Calculated properties

We ran DFT (PBEsol) on titanium molybdenum nitride (TiMoN$_2$) (No. 187) and found that its mean atomic volume is 9.7 Å^3/atom.

We ran DFT (PBEsol) on intermetallic Hf$_4$AuAgAl$_6$ (No. 12) (-2% (001) biaxial strain) and found that its average of the two in-plane principal stresses (tension taken as positive) is -6.263 GPa.

We ran DFT (r2SCAN) on bismuth ruthenium iron oxide (Bi$_2$RuFeO$_6$) (No. 146) (uniaxially strained by -1.6% along [0001]) and found that its calculated energy gap is 0.00 eV.

When NbP (niobium monophosphide) (No. 109) (+3% equibiaxial strain in (110), other strain components zero) is calculated with SevenNet-0 (machine-learned potential) (remark: without LO-TO splitting), the highest optical phonon frequency at Γ is 279 cm⁻¹. In experiments on unstrained NbP (I41md), the highest zone-centre phonon is 391 cm⁻¹ (single crystal, Raman at room temperature).